Calculated properties

Formula; Symmetry; Case; lab value; Theory; Remark; Result
Bi2FeAlO6; R3; +3% biaxial strain in the (0001) plane, other dimensions held; -; DFT-PBEsol; not the ground state; "maximum atom-resolved spin moment 3.941 μB; mean biaxial stress (tension positive) 9.825 GPa"
W2MoS3Se3; -; sheet, +2.4% uniaxial strain in its plane, at right angles to a shortest lattice vector; -; BLYP; -; calculated electronic band gap 1.46 eV
antifluorite Mg₂Sn; Fm3̄m; under +4.5% shear between [001] and [110]; -; optB88-vdW; -; "density of electronic states g(E) within roughly 0.2 eV on either side of the Fermi level 0.090 states/eV per atom; τ 1.440 GPa"
rhombohedral Sr₂Au₃Sb₃O₈; R32; -; -; DFT-PBE; -; average volume per atom 15.8 A^3/atom
NaGaSi₂O₆ clinopyroxene; -; -; -; HSE06@PBE; -; calculated electronic band gap 5.95 eV
trigonal ordered Cd₀.₅Hg₀.₅Se₀.₅Te₀.₅; P3m1; uniaxial strain ε = -1% along [0001]; -; PET-OMAD-S (machine-learned potential); without LO-TO splitting; highest phonon wavenumber at q = 0 (without LO–TO splitting) 161 1/cm
hexagonal ordered YIn₀.₅Ga₀.₅O₃; P6̄m2; -1% (101̄0) biaxial strain; -; DFT-PBEsol; -; m_e* 0.38 m₀
trigonal ZrSe₂; P3̄m1; -; -; PBE+D3(BJ); -; incompressibility 34 GPa
TlBr; -; sheet, +3.2% biaxial strain in its plane; -; DFT-PBE; -; electron affinity 2.54 eV
face-centered cubic Cd; -; -; -; PW91; -; density of electronic states g(E) within roughly 0.2 eV on either side of the Fermi level 0.374 states/eV per atom
CsCl-type KI; -; +2.4% (110) biaxial strain; -; DFT (LDA); -; "m_h* (harmonic average over directions) 0.784 m₀; energy relative to the unstrained structure 3.695 meV/atom; mean biaxial stress (tension positive) 0.652 GPa"
monoclinic Sn₆PbSi₃; Cm; uniaxial strain ε = -1.5% along [100]; -; DFT-r2SCAN; -; average volume per atom 30.4 A^3/atom
orthorhombic Sr₂PdO₃; Immm; uniaxial ε_[001] = +2%, ε_⊥ = 0; -; DFT-PBEsol; -; min. optical phonon freq. at Γ (imag. as negative) -165.1 1/cm
trigonal ordered KTa₀.₅Nb₀.₅O₃; P3̄1c; -; -; DFT-PBE; -; m_h* (harmonic average over directions) 1.775 m₀
cubic ordered Cd₀.₅Zn₀.₅Al₂O₄; F4̄3m; -; -; WC; -; average volume per atom 10.1 A^3/atom
monoclinic Sr₂Fe₂O₅; Cc; -; Sr2Fe2O5 (Ima2): volume = 13.57 Å³/atom (diffraction); PBE+U; -; average volume per atom 14.0 A^3/atom